Calculated properties

In experiments on CdTe (F-43m), the ionisation energy is 5.78 eV. When the (10-10) surface of wurtzite CdTe [P63mc] (15.9 Å film) is calculated with PW91, the ionization energy is 5.32 eV.
We ran DFT-LDA on a 2D slab of Ga$_{6}$Te$_{2}$SeS$_{3}$ and found that its ionization energy is 5.76 eV.
We ran GGA-PBE on monoclinic Ni$_{3}$Sn$_{2}$Sb$_{2}$ [C2/m, #12] and found that its lattice constant a is 12.33 Å, its lattice constant b is 4.095 Å, its lattice constant c is 5.304 Å, its density is 8.351 g/cm³, its mean distance to the nearest neighbour is 2.595 Å and its β of the conventional cell is 102.6 °.
When Bi$_\text{Sb}$ (next to 3 Co and 1 Ni) in rhombohedral Mn$_{2}$CoNiSb$_{2}$ [R3m, #160] (1 out of 8) is calculated with GGA-PBEsol, the substitution energy is 0.98 eV.
When a gamma-lithium aluminium oxide(001) slab (7.8 Å thick film) is calculated with SevenNet-l3i5 (machine-learned potential), the surface energy is 1.60 J/m2.
When F$_\text{O}$ in hexagonal CaHgOS [P6$_{3}$mc, #186] ((0001) biaxial strain ε$_{∥}$ = +1.6% (ordered-cell indexing), 25% F) is calculated with HSE (remark: doubtful), the net spin moment of the cell is 0.118 μB and the largest spin moment on one atom is 0.014 μB.
When a neutral Cu interstitial in InGaAl2N4 [Pm] (32-atom cell) is calculated with MS2, the computed widest gap near the Fermi level is 1.654 eV and the computed gap between filled and empty levels is 0.000 eV.
When a tetragonal Hf$_{3}$Ge$_{2}$(100) slab [P4/mbm, #127] (7.1 Å thick film) is calculated with GGA-PBE (remark: doubtful: it includes the strain energy of another functional's geometry), the surface energy is 2.17 J/m2.
We ran GGA-PBE on monoclinic HfSnSi$_{2}$O$_{8}$ [Cm, #8] and found that its hole mass (harmonic mean over directions) is 4.146 m_e and its highest zone-centre vibration of the computed cell is 816.2 cm⁻¹.
We ran GGA-PBEsol on a (110)-oriented surface of cubic LiAlH$_{4}$ (lithium alanate) [P$\bar{4}$3m, #215] (5.7 Å thick film) and found that its electron affinity is 2.58 eV.
We ran PET-MAD-S 1.6 (machine-learned potential) on neutral Vac$_\text{Nb}$ in rhombohedral Nb$_{2}$CN [R$\bar{3}$m, #166] (28-atom supercell, referenced to the pure elements) and found that its formation energy is 2.45 eV.
We ran HSE03 on orthorhombic TaNbP$_{2}$ [Imm2, #44] (remark: doubtful: the step to a band edge, which was taken from another method's bands, may not hold here) and found that its computed band gap is 0.00 eV.
We ran GGA-PBE on a neutral H interstitial in perovskite RbMnF3 [Pm-3m] (30-atom cell) and found that its net spin moment of the cell is 1 μB and its largest spin moment on one atom is 3.974 μB.
When tetragonal LiInO$_{2}$ (lithium indate) [I4$_{1}$/amd, #141] is calculated with GGA-PBEsol, the volume is 10.9 Å³/atom.
We ran GGA-PBEsol on monoclinic CoNi$_{6}$ [C2/m, #12] and found that its shortest distance between two atoms is 2.437 Å.
When monoclinic HfZrGeSi$_{3}$ [C2, #5] is calculated with r²SCAN (remark: doubtful: it includes the strain energy of another functional's geometry), the energy of mixing from Hf2GeSi3 and Zr2GeSi3 in the C2 structure is 0.833 meV/atom.
We ran GGA-PBEsol on ZnTe [P63mc] and found that its lattice constant a is 4.275 Å and its lattice constant c is 14.02 Å.
When Ga substituting for Si (site 1 of 5) in SnSi5C6 [Pm] (1 in 10) is calculated with DFT-LDA (remark: doubtful: it includes the strain energy of another functional's geometry), the substitution energy is 2.40 eV.
We ran PET-OMat-S (machine-learned potential) on trigonal K$_{2}$Sn$_{2}$CTe [P3m1, #156] and found that its elastic constant C44 is 9.11 GPa.
We ran r2SCAN+rVV10 on Bi$_\text{Si}$ (next to 5 Ge and 5 W) in monoclinic WGeSi [Cm, #8] (1 out of 12) (remark: doubtful: it includes the strain energy of another functional's geometry) and found that its substitution energy is 3.75 eV.
We ran PET-OMat-S (machine-learned potential) on tetragonal CeCoSn [P4/nmm, #129] and found that its formation energy is -0.44 eV/atom.
We ran MACE-MPA-0 (machine-learned potential) on the (11-20) surface of Li2Si [R-3m] (6.5 Å film) and found that its surface energy is 0.63 J/m2.
When a 2D slab of monoclinic HfVTe$_{4}$ [P2/m, #10] (1L) is calculated with LDA (VWN), the density of states within about 0.2 eV of the Fermi level is 0.601 states/eV per atom, the spin polarisation near the Fermi level is 53.15 % and the largest spin moment on one atom is 1.316 μB.
When a chalcopyrite Ga$_{2}$PAs(110) slab (9.8 Å thick film) is calculated with PBE+D3, the electron affinity is 4.28 eV.
We ran rev-vdW-DF2 on I$_\text{Te}$ (3-fold site) in rhombohedral GeBi$_{2}$Te$_{4}$ [R$\bar{3}$m, #166] (1 out of 16) and found that its substitution energy is -0.04 eV.
Experiment gives ZnSe (P63mc) a volume of 22.39 Å³/atom (diffraction). We ran PET-OMat-S (machine-learned potential) on hexagonal zinc monoselenide and found that its volume is 23.6 Å³/atom.
We ran r2SCAN+SOC on In$_\text{Sn}$ (3-fold site) in monoclinic Sn$_{2}$Si$_{3}$C$_{2}$Ge$_{3}$ [Cm, #8] (1 out of 6) and found that its density of states within about 0.4 eV of the Fermi level is 0.116 states/eV per atom.
We ran r²SCAN on monoclinic Pt$_{6}$CoNiGe$_{4}$Si$_{4}$ [Cm, #8] (remark: doubtful: it includes the strain energy of another functional's geometry) and found that its formation energy is -0.53 eV/atom.
When Zn2SO [P-4m2] is calculated with GGA-PBE, the volume is 15.9 Å³/atom.
When a rhombohedral Al$_{2}$B$_{3}$As$_{5}$(11$\bar{2}$0) slab [R3m, #160] (3.6 Å thick film) is calculated with GGA-PBEsol, the mean distance to the nearest neighbour is 2.068 Å, the distance between the film's outermost nuclei is 2.786 Å and the shortest distance between two atoms is 1.965 Å.
When a rhombohedral Li$_{4}$Ag$_{2}$InBi(11$\bar{2}$0) slab [R3m, #160] (9.3 Å thick film) is calculated with RPBE, the work function is 3.48 eV.
When Ba2TiNbO6 [P4/mmm] is calculated with GGA-PBEsol, the density of states within about 0.4 eV of the Fermi level is 0.210 states/eV per atom.